DFT results

According to r2SCAN+D4, gallium chloride (GaCl3) (space group C2/m, #12) has a heat of formation of -1.35 eV atom⁻¹. Experimentally, GaCl3 (C2/m) has a formation enthalpy of -525 kJ/mol (298 K, thermochemical tables). At the DD-RSH-CAM with spin-orbit coupling level, zinc-blende ZnSe (space group F-43m) (on the r2SCAN structure) shows a calculated Eg (direct) of 2.91 eV. As measured, ZnSe (F-43m) has a band gap of 2.6 eV (300 K). At the MACE-MPA-0 (a learned potential that was trained on PBE), at its own relaxed structure and not DFT's level, dicobalt silicide (Co2Si) (space group Pnma, #62) shows a volume of 10.6 Å³/atom. Experimentally, it has a volume of 10.89 Å³/atom (diffraction). According to rVV10, Th3Si2 (space group P4/mbm, #127) has a heat of formation of -0.60 eV atom⁻¹. Experiment gives it a formation enthalpy of -284.9 kJ/mol (tetragonal, 298 K). At the PBE0 level, Sc3CrO6 (space group R-3, #148) (remark: the highest polar mode's) shows an ωTO(Γ) of 644 cm⁻¹. At the r2SCAN0 level, paratellurite (tellurium(IV) oxide) shows a static dielectric constant of 18.3. Experimentally, it has a static permittivity of 23.4 (single crystal, 298 K). At the PBE+D3 level, cervantite (antimony dioxide) shows an a of 5.498 Å, a cell parameter along the b axis of 4.856 Å and a c-axis length of 11.856 Å. Measurements on it find a = 5.436, b = 4.81, c = 11.76 Å (diffraction, on the paper's own axes). At the r2SCAN+D4 level, BaB6 (space group Pm-3m) shows an a of 4.256 Å. In experiments on it, a = 4.289 Å (cubic). At the HSE06+D3 level, zinc hexathiohypodiphosphate (Zn2P2S6) (space group C2/m, #12) shows a calculated Eg of 3.30 eV. In the lab, it shows an optical gap of 3.4 eV. According to r2SCAN+rVV10 with independent particles and r2SCAN+rVV10's gap, CuInTe2 (space group I-42d) (on the r2SCAN+rVV10 structure) has a high-frequency relative permittivity of 12.2. Experimentally, CuInTe2 (I-42d) has an electronic permittivity of 9.3. At the PBE0 level, Fe2BP3O12 (space group P63/m, #176) (on the r2SCAN+U structure) shows a calculated Eg of 4.89 eV. At the PBE0 level, spinel CdSc2S4 shows an a of 10.770 Å. When it is measured, a = 10.733 Å (spinel).